Task: estimate the GGA-PBEsol result for the (010) surface of NiSb2 (space group Pnnm) (15.9 Å film) (remark: doubtful: it includes the strain energy of another functional's geometry).
Answer: surface energy 0.96 J/m²

Q: What does GGA-PBEsol give for the (100) surface of In2TeS (space group Pmn21) (6.3 Å film)?
A: The electron affinity is 4.80 eV.

Task: estimate the r²SCAN result for a sheet of Bi3Se4 (space group R-3m) (2 layers).
Answer: density of states within about 0.2 eV of the Fermi level 0.367 states/eV per atom

Task: estimate the rev-vdW-DF2 result for ordered Hf0.2Zr0.8N (space group No. 12).
Answer: density of states within about 0.4 eV of the Fermi level 0.334 states/eV per atom

Task: estimate the MACE-MPA-0 (machine-learned potential) result for Ir2ZnB2(101) (space group No. 139) (8.6-Å-thick slab).
Answer: surface energy 1.87 J/m²

Q: What does GGA-PBEsol give for MnCoP (space group Pnma)?
A: The density of states within about 0.4 eV of the Fermi level is 0.529 states/eV per atom, the spin polarisation near the Fermi level is -16.63 % and the largest spin moment on one atom is 2.511 μB.

Q: What does GGA-PBEsol give for CoAg(10-10) (space group No. 166) (5.4-Å-thick slab)?
A: The work function is 4.57 eV.

Task: estimate the GGA-PBE result for the point defect Nb_Ta in Ta2Si (space group No. 140) (1 out of 16).
Answer: density of states within about 0.4 eV of the Fermi level 0.606 states/eV per atom

Q: What does HSE06@PBE give for RbNbO3 (space group No. 99)?
A: The computed band gap is 3.59 eV.

Task: estimate the GGA-PBEsol result for a sheet of InSe.
Answer: ionization potential 5.63 eV

As measured, Sn2S3 (Pnma) has an ionisation energy of 4.66 eV (single crystal, XPS valence band edge and secondary electron cutoff).
Q: What does GGA-PBEsol give for ottemannite Sn2S3(010) (space group No. 62) (7.6-Å-thick slab)?
A: The ionization potential is 5.81 eV.

Q: What does GGA-PBE give for the point defect S_Sb in AgCdSb (space group No. 216) (1 out of 8)?
A: The lattice constant a is 6.656 Å, the mean distance from the doped site to its 4 nearest neighbours is 2.815 Å and the change in volume per atom is -1.227 %.

Task: estimate the GGA-PBE result for the neutral point defect V_Na in ordered Na0.5K0.5Cl (space group No. 123) (supercell size: 32 atoms) (remark: doubtful: the moment doesn't fit the electron count, so bands are partly filled on this k-mesh).
Answer: net spin moment of the cell 0.809 μB and largest spin moment on one atom 0.053 μB

Task: estimate the Stillinger-Weber (force field) result for Cd4SSeTe2 (space group No. 8) (remark: without LO-TO splitting).
Answer: top optical phonon 340 cm⁻¹

Q: What does HSE06+D3(BJ) give for Al4GaP3As2 (space group No. 8)?
A: The computed band gap is 1.97 eV.

Task: estimate the GGA-PBEsol result for Hf4N3 (space group No. 139).
Answer: density of states within about 0.4 eV of the Fermi level 0.429 states/eV per atom

Task: estimate the HSE result for a sheet of Bi2Sb2S3Te3 (remark: doubtful).
Answer: electron affinity 4.61 eV

Q: What does r2SCAN+SOC give for Pb substituting for Nb in TaNbC2 (space group Pmma) (1 in 8) (remark: doubtful: it includes the strain energy of another functional's geometry)?
A: The substitution energy is 8.19 eV.

Task: estimate the PBE0@PBE result for a sheet of Bi3SbTe6 (space group No. 8) (N = 3 layers).
Answer: computed band gap 1.31 eV

Task: estimate the PBE+D3 result for a sheet of GeSSe (space group P3m1) (2 layers) (remark: doubtful).
Answer: work function 5.92 eV

Task: estimate the PET-OMat-S (machine-learned potential) result for TiRhCoAl (space group P4mm) (remark: without LO-TO splitting).
Answer: top optical phonon 369 cm⁻¹

Q: What does revPBE give for ordered Zr0.5Hf0.5O2(100) (space group No. 119) (6.0-Å-thick slab)?
A: The electron affinity is 2.62 eV.

Task: estimate the SevenNet-0 (machine-learned potential) result for MgZn3Si4O12 (space group No. 5).
Answer: transverse speed of sound in a polycrystal 3.153 km/s and elastic Debye temperature 434.8 K

Q: What does PET-MAD-S 1.6 (machine-learned potential) give for zinc-blende SnC(110) (film thickness: 5.3 Å, termination: H)?
A: The surface energy relative to the bulk and H2 molecules is -0.091 J/m².